First-principles data

2H-molybdenum(IV) telluride in #194, nanosheet, 3 monolayers
functional: PBE0@PBE
computed band gap: 1.88 eV
experiment: MoTe2 (P63/mmc): optical gap = 1.19 eV (film, 1 layer, 2 K, photoluminescence)

hexagonal FeCo₅ (112̄0) in #187, slab thickness = 7.4 Å
functional: r2SCAN
remark: doubtful: it includes the strain energy of another functional's geometry
surface energy per unit area: 2.32 J/m^2

hexagonal WRu in #187, neutral antisite Ru on the W sublattice, periodic cell with 36 atoms
functional: PBEsol
density of electronic states g(E) within roughly 0.4 eV on either side of the Fermi level: 0.839 states/eV per atom

trigonal Pb₃SSeTe in #156
functional: PBEsol
computed band gap: 0.33 eV

orthorhombic MnFePdNiPt₄ in #38
functional: PBE
V/N: 14.4 A^3/atom

orthorhombic W₂CoB₂ (100) in #71, slab thickness = 7.9 Å
functional: LDA
density of electronic states g(E) within roughly 0.2 eV on either side of the Fermi level: 0.637 states/eV per atom

orthorhombic HfMoSi in #62
functional: MACE-MPA-0 (machine-learned potential)
enthalpy of formation: -0.72 eV per atom

rhombohedral Pb₃Si₅ (112̄0) in #160, slab thickness = 8.6 Å
functional: PBE
remark: doubtful
density of electronic states g(E) within roughly 0.2 eV on either side of the Fermi level: 0.203 states/eV per atom

α-cristobalite-like carbon dioxide (100) in #92, slab thickness = 8.2 Å
functional: LAK
ionization energy: 9.89 eV

CaF2-type platinum dialuminide (110), slab thickness = 6.3 Å
functional: PET-MAD-S 1.6 (machine-learned potential)
surface energy per unit area: 1.48 J/m^2

tetragonal ScPd₅I₂ in #139, nanosheet, 2 monolayers
functional: LDA
density of electronic states g(E) within roughly 0.2 eV on either side of the Fermi level: 0.474 states/eV per atom

SnGe2SeTe2 in P3m1, neutral Ge vacancy (next to 3 Se and 3 Te), 24-atom cell
functional: PW91
computed widest DOS gap near the Fermi level EF: 0.549 eV
computed occupied-unoccupied gap: 0.000 eV